DFT results

## CaNiSi2 (R3m)
r2SCAN+rVV10 results
V/N: 17.6 Å^3/atom

## In5GaN6 (C222)
r2SCAN meta-GGA results
V/N: 14.8 Å^3/atom

## antiperovskite Ca3SnO (Pm-3m)
r2SCAN meta-GGA results
V/N: 22.4 Å^3/atom
measured: volume = 22.59 Å³/atom (diffraction)

## CsCdCl2Br (P4/mmm)
DFT (PBEsol) results
V/N: 29.7 Å^3/atom

## Sr3Al2Se6 (I4/mmm)
TM results
V/N: 26.5 Å^3/atom

## Mn4SSeTe2 (R3m)
r2SCAN meta-GGA results
V/N: 28.1 Å^3/atom

## KGaSnS4 (I-4), -0.75% biaxial strain parallel to (001)
PET-MAD-S 1.6 (machine-learned potential) results
V/N: 28.1 Å^3/atom

## alpha-CO, under 1.5 GPa pressure
HSE06+D3 results
V/N: 17.7 Å^3/atom